DFT results

At the PET-OMat-S (machine-learned potential) level, a neutral Zr vacancy in HfZrO4 (P-421m) (24-atom cell, from the pure elements) shows a formation energy of 16.6 eV. At the PBE+D3(BJ) level, ordered Sn0.25Ge0.25Si0.5O2 (C2) shows a formation energy from the elements of -2.0 eV per atom. At the DFT-PBEsol level, a neutral Al vacancy in Ba2AlTaO6 (Fm-3m) (40-atom cell, from the pure elements) shows a formation energy of 12.2 eV. At the DFT-PBE level, a neutral vacant tellurium site (Va(Te)) (next to 2 Al and 2 Cd) in AgCd2AlTe4 (Pmm2) (32 atoms per supercell) (remark: doubtful: the average over energy may be far from the value at the Fermi level itself, and can even change the other way) shows a density of electronic states g(E) within roughly 0.4 eV on either side of the Fermi level of 0.061 states/eV per atom. According to rev-vdW-DF2, the (11-20) surface of Sn2SiGe3 (P3m1) (H-capped slab of thickness 4.2 Å) has an electron affinity χ of 3.3 eV. At the SevenNet-0 (machine-learned potential) level, the (001) surface of Al2Si2O7 (C2/c) (4.4 Å film) shows a surface energy of 1.3 J m-2. At the PBE+D3(BJ) level, neutral sulfur on the chlorine site (S(Cl)) in NbS2Cl2 (C2/m) (30-atom simulation cell, with respect to the elemental phases) shows a formation energy of 1.6 eV. At the DFT-PBEsol level, ordered In0.6Ga0.2Al0.2P (Imm2) (remark: doubtful) shows a mean high-frequency relative permittivity of 10.65 and a mean long-wavelength refractive index of 3.264. According to DFT-PBEsol, a (110) film of GaSb (about 13 Å thick, with As for the outermost Sb) has a calculated minimum vertical band gap of 0.403 eV. At the PBE+D3 level, ordered CuInS0.5TeSe0.5 (P1) (remark: doubtful: it includes the strain energy of another functional's geometry) shows a mixing energy relative to Cu2In2SSe3 and Cu2In2STe3 in the C2 structure of 1.994 meV atom⁻¹. According to DFT-PBE, SnSiO4 (P2) has an avg. distance from Si to its 4 NNs of 1.642 Å. At the DFT (r2SCAN) level, the (010) surface of ordered Sb2Se1.5Te1.5 (C2/m) (6.2-Å-thick slab) shows an electron work function of 4.8 eV. At the DFT-PBEsol level, ordered Hf0.5Ti0.5O2 (Pmc21) shows a largest normal-mode wavenumber at the simulation cell's Brillouin-zone center of 979.7 cm^-1. According to DFT-PBE, GaAlSe3 (Cc) has an electron band mass of 0.19 m_0. At the DFT-PBEsol level, the (11-20) surface of ordered Cd0.5Hg0.5Se (P3m1) (8.7-Å-thick slab) shows an ionization energy of 5.6 eV. At the PBE+D3(BJ) level, a substitutional germanium impurity at the aluminum site (Ge(Al)) (site 5 of 8) in ordered AlP0.75As0.25 (Pm) (doped with 4.17% germanium) shows a calculated widest gap in the density of states around E_F of 1.436 eV and a calculated occupied-unoccupied gap of 0.000 eV. According to PET-OMAD-S (machine-learned potential), a neutral Cd-on-Mg antisite in MgAg2Cd (Fm-3m) (32-atom cell, from the pure elements) has a formation energy of 0.5 eV. According to PBE+D4, 4H-SiC has a calculated minimum vertical band gap of 3.344 eV. As measured, SiC (3C, F-43m) has a smallest direct gap of 6.0 eV (298 K). At the DFT-PBEsol level, Zr2Ni2In (P4/mbm) shows a V/N of 17 Å³ per atom. At the DFT-PBEsol level, the (010) surface of In3Sn (Cm) (5.5-Å-thick slab) shows a density of electronic states g(E) within roughly 0.2 eV on either side of the Fermi level of 0.711 states/eV per atom. At the PBE+D3(BJ) level, TaSnTe4 (P2/m) shows a density of electronic states g(E) within roughly 0.2 eV on either side of the Fermi level of 0.424 states/eV per atom. According to PBE+rVV10L, the (0001) surface of 4H-Ag (P63/mmc) (4.7 Å film) has an electron work function of 4.7 eV. In the lab, Ag (Fm-3m) shows a work function of 4.52 eV. According to r2SCAN+SOC, the (100) surface of β-Sn (I41/amd) (17.3 Å film) (remark: doubtful: it includes the strain energy of another functional's geometry) has a surface energy of 0.5 J m-2. Experiment gives Sn (I41/amd) a mean surface energy of 0.673 J/m² (at melting point, in vacuum, zero creep). According to AM05, the (11-20) surface of ZrNbN2 (P-6m2) (7.6-Å-thick slab) has a density of electronic states g(E) within roughly 0.2 eV on either side of the Fermi level of 0.640 states/eV per atom. According to HSE06@PBE, the (10-11) surface of PbSb2O6-type SrSb2O6 (3.5-Å-thick slab) has a calculated electronic band gap of 3.6 eV. Experimentally, bulk SrSb2O6 (P-31m) has a band gap of 5.0 eV (powder, optical). At the DFT-PBEsol level, a substitutional tin impurity at the indium site (Sn(In)) in ordered Al0.75In0.25 (R-3m) (25% Sn-doped, under -1.5% (111) epitaxial strain) shows a density of electronic states g(E) within roughly 0.4 eV on either side of the Fermi level of 0.421 states/eV per atom. According to DFT-PBE, the (11-20) surface of LiCdSn (P63/mmc) (9.6-Å-thick slab) has an electron work function of 4.0 eV. According to rev-vdW-DF2, neutral platinum on the sulfur site (Pt(S)) (site 2 of 4) in ordered PtSSe0.75Te0.25 (P1) (24 atoms per supercell) has an average nearest-neighbor outward relaxation at the defect site of -0.007 Å and a max. displacement of host atoms of 0.140 Å. According to DFT (LDA), LiO4I (I41/a) has an orientationally averaged effective hole mass (harmonic average) of 3.080 m_0. At the PET-OMat-S (machine-learned potential) level, a two-dimensional crystal of AlF3 shows a largest normal-mode wavenumber at the simulation cell's Brillouin-zone center of 689.9 cm^-1. According to DFT (r2SCAN), a neutral vacant molybdenum site (Va(Mo)) in Ti2Mo2CN (I-4m2) (30 atoms per supercell) has a density of electronic states g(E) within roughly 0.4 eV on either side of the Fermi level of 0.589 states/eV per atom. At the DFT-PBE level, the (100) surface of Ni2GaAs (Pmn21) (5.1-Å-thick slab) shows a calculated electronic band gap of 0.0 eV.